Computed values

According to r2SCAN+D3, I2O5 in P-1 has a magnetic moment of 0.00 μB per atom.
At the r2SCAN level, Cs2AgCeBr6 in Fm-3m shows a magnetic moment of 0.10 μB per atom.
According to r2SCAN+U, NiFe3O6 in Pc has a magnetic moment of 0.00 μB per atom.
At the r2SCAN+U level, nickel titanate (NiTiO3) in Imm2 shows a magnetic moment of 0.00 μB per atom. As measured, NiTiO3 (R-3) has a saturation moment per atom of 0.446 μB (in a saturating field, 1.5 K, pulsed-field magnetisation).